Computed values

We ran MS1 on trigonal BaSi2 (space group P-3m1) (biaxially strained by -1.5% in the (11-20) plane) and found that its volume is 25.1 Å³ per atom. Experimentally, unstrained BaSi2 (P-3m1) has a volume of 25.20 Å³/atom (diffraction).